crystal, symmetry, system, observed, method, remark, result
C15 Al2Ca, -, -, "Young's modulus = 85.5 GPa (nanoindentation), C11 = 97 GPa", DFT-PBEsol, -, density of states within about 0.2 eV of the Fermi level 0.455 states/eV per atom; shear modulus (Hill average) 45.00 GPa; Young's modulus (Hill average) 107.7 GPa; elastic constant C11 118.0 GPa; elastic constant C12 29.85 GPa; elastic constant C44 45.62 GPa
SSe7Sn4, -, two-dimensional (2D) nanosheet, -, DFT-r2SCAN, doubtful, electron affinity 5.36 eV
FeNiB2, Pmn21, +1.5% uniaxial strain along [100], -, DFT (LDA), doubtful, density of states within about 0.2 eV of the Fermi level 0.305 states/eV per atom
Sn2CGe, P63mc, +1% biaxial strain in the (0001) plane, -, DFT-PBEsol, -, volume 22.1 Å³/atom
pyrite-type iridium(IV) oxide, -, -, -, DFT-PBEsol, -, shear modulus (Hill average) 153.8 GPa; Young's modulus (Hill average) 399.1 GPa; elastic constant C11 499.6 GPa; elastic constant C12 241.6 GPa; elastic constant C44 173.0 GPa; Poisson's ratio (Hill average) 0.297
rock-salt germanium carbide, -, -, -, GFN1-xTB (tight binding), -, bulk modulus 164 GPa
hafnium tantalum carbide (HfTaC2), R-3m, +0.8% uniaxial strain along [1-100], -, PET-OMAD-S (machine-learned potential), -, volume 11.5 Å³/atom
titanium vanadium oxide (TiVO4), -, "two-dimensional (2D) nanosheet, +1.6% biaxial strain in its plane", -, DFT-PBEsol, -, magnetic moment 0.17 μB/atom
Al2AsP, P3m1, +1% uniaxial strain along [11-20], -, DFT-r2SCAN, without LO-TO splitting, highest zone-center phonon 467 cm-1
BeHg3O4, I-42m, -, -, TPSS, doubtful, density of states within about 0.2 eV of the Fermi level 0.086 states/eV per atom
hcp elemental cadmium, P6_3/mmc, -4.5% biaxial strain in the (0001) plane, -, DFT-PBEsol, doubtful, longest distance from Cd to its first shell of neighbours 3.338 Å; strain normal to the (0001) plane 3.852 %
PtPdSi2, P21/m, -3% biaxial strain in the (010) plane, -, DFT-PBEsol, without LO-TO splitting, highest zone-center phonon 404 cm-1
Co4AlGe, P-6m2, -, -, DFT (LDA), -, density of states within about 0.2 eV of the Fermi level 1.534 states/eV per atom; largest spin moment on one atom 0.000 μB
Nd2CuO4 (neodymium copper oxide), I4/mmm, -, "density = 7.3 g/cm³ (tetragonal), a = 3.941, c = 12.163 Å (Nd2CuO4 type (T'))", DFT-PBE, -, density 7.569 g/cm³; mean distance to the nearest neighbour 2.080 Å; lattice constant a 3.768 Å; lattice constant c 12.86 Å; mean distance from the Cu site to its 4 nearest neighbours 1.884 Å
manganese iron silicide (Mn3FeSi4), R3, -, -, DFT-PBE, -, volume 11.4 Å³/atom
hafnium nickel silicide (Hf3Ni2Si3), Cmcm, -1% biaxial strain in the (001) plane, unstrained Hf3Ni2Si3 (Cmcm): volume = 15.35 Å³/atom (diffraction), PET-OMat-S (machine-learned potential), -, volume 15.1 Å³/atom
CMoNZr, R3m, -, -, DFT (LDA), without LO-TO splitting, highest zone-center phonon 660 cm-1
AlB2As3, P-3m1, at 4.5 GPa, -, PBE+D3(BJ), "doubtful: the k-mesh, or the interpolation on it, may be too coarse", lattice constant a 3.338 Å; lattice constant c 18.65 Å; density 5.044 g/cm³; mean distance to the nearest neighbour 2.062 Å; shortest distance from Al to its first shell of neighbours 2.095 Å; longest distance from Al to its first shell of neighbours 2.095 Å
hafnium tungsten vanadium oxide (HfW2VO8), P2/m, on the lattice of HfW2NbO8, -, DFT-r2SCAN, -, density of states within about 0.4 eV of the Fermi level 0.488 states/eV per atom
LiCu2, P-3m1, on the lattice of LiAg2, -, DFT-PBE, -, mean distance to the nearest neighbour 2.722 Å; mean distance from the Cu site to its 12 nearest neighbours 2.859 Å
WTi2SnS8, C2/m, -1% uniaxial strain along [001], -, DFT-PBE, -, lattice constant a 11.75 Å; lattice constant b 6.929 Å; lattice constant c 7.373 Å; density 4.264 g/cm³; mean distance to the nearest neighbour 2.436 Å; shortest distance from Ti to its first shell of neighbours 2.427 Å
zirconium titanium silicide (ZrTiSi2), P2_1/m, +0.5% biaxial strain in the (010) plane, -, MACE-MPA-0 (machine-learned potential), -, "energy relative to the unstrained cell 0.705 meV/atom; mean in-plane stress, positive in tension 1.380 GPa"
HfO2PbS, P4/mmm, at 3 GPa, -, DFT-PBE, -, change in volume -2.537 %
BrClLi2, P3m1, "+2% biaxial strain in the (0001) plane, other dimensions held", -, DFT-r2SCAN, -, static dielectric constant 4.9